## Co4AlSiO8 in F-43m, +1.2% uniaxial strain along [111]
PET-OMat-S (machine-learned potential) results
ΔE vs. the undeformed cell: 0.930 meV/atom
applied uniaxial stress (σ > 0 for tension): 2.494 GPa

## diamond cubic Si in Fd-3m
DFT-PBEsol results
remark: without LO-TO splitting
highest phonon wavenumber at q = 0 (without LO–TO splitting): 508 cm-1
observed: highest zone-centre phonon 520 cm⁻¹ (diamond cubic, single crystal, micro-Raman)

## full-Heusler TiAlRu2
DFT-PBEsol results
density of states within about 0.2 eV of the Fermi energy: 0.882 states/eV per atom
average Fermi velocity: 3.374 10⁵ m/s

## MnZn3SeTe3 in Amm2
DFT-HSE06 results
magnetic moment per atom: 0.62 μB/atom